First-principles data

SrPd2Ge2 (space group I4/mmm) / GGA-PBEsol / density: 7.605 g/cm³ / mean distance to the nearest neighbour: 2.677 Å / lattice constant a: 4.360 Å / lattice constant c: 10.24 Å / mean distance from the Pd site to its 4 nearest neighbours: 2.507 Å; vs experiment: a = 4.42, c = 10.104 Å (powder XRD)
Ag2CuRu (space group No. 156) / GGA-PBEsol / density: 10.88 g/cm³ / mean distance to the nearest neighbour: 2.646 Å / lattice constant a: 2.721 Å / lattice constant c: 9.060 Å / mean distance from the Ru site to its 12 nearest neighbours: 2.714 Å
Mg4Ni3AgSb4 (space group No. 215) / GGA-PBEsol / density: 6.280 g/cm³ / mean distance to the nearest neighbour: 2.627 Å / lattice constant a: 6.123 Å / mean distance from Ni to its 8 nearest neighbours: 2.625 Å / mean distance from Ag to its 8 nearest neighbours: 2.734 Å
A15 Nb3Os (space group Pm-3n) / GGA-PBEsol / density: 11.67 g/cm³ / mean distance to the nearest neighbour: 2.631 Å / lattice constant a: 5.111 Å / mean distance from the Os site to its 12 nearest neighbours: 2.857 Å; vs experiment: density = 11.59 g/cm³, a = 5.136 Å (Cr3Si type (A15))
AgZn (space group No. 227) / r²SCAN / density: 9.118 g/cm³ / mean distance to the nearest neighbour: 2.737 Å / lattice constant a: 6.320 Å / mean distance from the Ag site to its 8 nearest neighbours: 2.737 Å
SiB6 (silicon hexaboride) (space group No. 221) / r²SCAN / density: 2.192 g/cm³ / mean distance to the nearest neighbour: 1.852 Å / lattice constant a: 4.130 Å / mean distance from the Si site to its 24 nearest neighbours: 3.035 Å; vs experiment: a = 4.13 Å (diffraction); SiB6 (Pnnm): density = 2.43 g/cm³ (ceramic, sintered)
cubic cadmium difluoride, uniaxial strain ∥ [001]: -1% / GGA-PBEsol / density: 6.456 g/cm³ / mean distance to the nearest neighbour: 2.325 Å / shortest distance from F to its first shell of neighbours: 2.325 Å / longest distance from F to its first shell of neighbours: 2.325 Å / mean transverse strain: 0.285 %; vs experiment: unstrained CdF2 (Fm-3m): density = 6.33 g/cm³ (298 K)
Heusler LiPd2Ge / GGA-PBEsol / density: 9.045 g/cm³ / mean distance to the nearest neighbour: 2.593 Å / lattice constant a: 5.988 Å / mean distance from the Pd site to its 8 nearest neighbours: 2.593 Å; vs experiment: a = 6.008 Å (Heusler L21, 300 K, powder XRD)
CuAu-ordered In0.5Ga0.5Sb (space group No. 115) / GGA-PBEsol / density: 5.633 g/cm³ / mean distance to the nearest neighbour: 2.706 Å / mean distance from Ga to its 4 nearest neighbours: 2.675 Å / mean distance from In to its 4 nearest neighbours: 2.801 Å
Ru2P (diruthenium phosphide) (space group No. 225) / GGA-PBEsol / density: 9.372 g/cm³ / mean distance to the nearest neighbour: 2.376 Å / lattice constant a: 5.487 Å / mean distance from the Ru site to its 4 nearest neighbours: 2.376 Å; vs experiment: Ru2P (Pnma): density = 9.855 g/cm³ (x-ray)
B1 sodium bromide, uniaxial strain ∥ [001]: +2% / r²SCAN / density: 3.233 g/cm³ / mean distance to the nearest neighbour: 2.955 Å / shortest distance from Na to its first shell of neighbours: 2.955 Å / longest distance from Na to its first shell of neighbours: 3.025 Å / mean transverse strain: -0.361 %; vs experiment: unstrained NaBr (NaCl type, Fm-3m): density = 3.21 g/cm³
rutile tin(IV) oxide / GGA-PBEsol / density: 6.844 g/cm³ / mean distance to the nearest neighbour: 2.067 Å / lattice constant a: 4.771 Å / lattice constant c: 3.213 Å / mean distance from the Sn site to its 6 nearest neighbours: 2.070 Å; vs experiment: density = 6.95 g/cm³ (298 K), a = 4.738, c = 3.187 Å (tetragonal)
CsVBr3 (space group No. 194) / GGA-PBEsol / density: 4.575 g/cm³ / mean distance to the nearest neighbour: 2.827 Å / lattice constant a: 7.457 Å / lattice constant c: 6.384 Å / mean distance from the V site to its 6 nearest neighbours: 2.601 Å; vs experiment: a = 7.56, c = 6.32 Å (CsNiCl3 type)
vacancy-ordered double perovskite cesium hexachlorostannate(IV), under biaxial strain of +0.5% in the (001) plane / r²SCAN / density: 3.451 g/cm³ / mean distance to the nearest neighbour: 2.731 Å / shortest distance from Cs to its first shell of neighbours: 3.702 Å / longest distance from Cs to its first shell of neighbours: 3.719 Å / strain normal to the (001) plane: -0.463 %
AuAg2Pd (space group No. 187) / GGA-PBEsol / density: 13.32 g/cm³ / mean distance to the nearest neighbour: 2.810 Å / lattice constant a: 2.833 Å / lattice constant c: 9.311 Å / mean distance from the Pd site to its 12 nearest neighbours: 2.817 Å
half-Heusler ScNiSb (space group No. 216), under biaxial strain of +0.75% in the (001) plane / GGA-PBEsol / density: 6.737 g/cm³ / mean distance to the nearest neighbour: 2.623 Å / shortest distance from Ni to its first shell of neighbours: 2.623 Å / longest distance from Ni to its first shell of neighbours: 2.623 Å / strain normal to the (001) plane: -0.430 %
K2HI (space group No. 123) / GGA-PBEsol / density: 2.316 g/cm³ / mean distance to the nearest neighbour: 3.329 Å / mean distance from I to its 6 nearest neighbours: 3.331 Å / mean distance from H to its 6 nearest neighbours: 3.331 Å
delta-WN (space group P-6m2) / GGA-PBEsol / density: 16.33 g/cm³ / mean distance to the nearest neighbour: 2.182 Å / lattice constant a: 2.841 Å / lattice constant c: 2.878 Å / mean distance from the N site to its 6 nearest neighbours: 2.182 Å; vs experiment: density = 15940 kg/m³ (hexagonal), a = 2.893, c = 2.826 Å (hexagonal, WC type (Bh), possibly oxygen-containing)
In2GaAlAs4 (space group No. 111) / GGA-PBEsol / density: 5.122 g/cm³ / mean distance to the nearest neighbour: 2.512 Å / lattice constant a: 5.868 Å / lattice constant c: 5.893 Å / mean distance from the As site to its 4 nearest neighbours: 2.547 Å
HgPbF4 (space group No. 123) / GGA-PBEsol / density: 8.629 g/cm³ / mean distance to the nearest neighbour: 2.446 Å / mean distance from Pb to its 8 nearest neighbours: 2.514 Å / mean distance from Hg to its 8 nearest neighbours: 2.433 Å
YTaSe4 (space group P2/c) / GGA-PBEsol / density: 6.689 g/cm³ / mean distance to the nearest neighbour: 2.566 Å / lattice constant a: 6.478 Å / lattice constant b: 6.868 Å / lattice constant c: 6.747 Å / β of the conventional cell: 104.3 °
KInS2 (space group No. 166) / GGA-PBEsol / density: 3.850 g/cm³ / mean distance to the nearest neighbour: 2.772 Å / lattice constant a: 3.878 Å / lattice constant c: 21.66 Å / mean distance from the In site to its 6 nearest neighbours: 2.653 Å; vs experiment: a = 3.875, c = 21.794 Å (α-NaFeO2 type, 298 K)
CuAl (space group No. 194) / GGA-PBEsol / density: 5.649 g/cm³ / mean distance to the nearest neighbour: 2.578 Å / lattice constant a: 2.750 Å / lattice constant c: 8.125 Å / mean distance from the Cu site to its 12 nearest neighbours: 2.664 Å; vs experiment: CuAl (η, C2/m): density = 5.31 g/cm³
delafossite AgInO2 (space group R-3m) / GGA-PBEsol / density: 7.241 g/cm³ / mean distance to the nearest neighbour: 2.091 Å / lattice constant a: 3.279 Å / lattice constant c: 18.82 Å / mean distance from the Ag site to its 2 nearest neighbours: 2.062 Å; vs experiment: a = 3.277, c = 18.878 Å (diffraction)